Simulation summary

Within DFT-HSE06, α-silicon nitride (biaxially strained by -2% in the (0001) plane) is found to have a calculated band gap of 6.48 eV. Experimentally, unstrained Si3N4 (P31c) has an optical gap of 5.6 eV (powder, diffuse reflectance edge). Li₂CdSiSe₄ (I4̄, no. 82) (biaxially strained by -1.2% in the (001) plane) was studied in DFT (LDA), where its mean electron mass equals 0.24 m_e.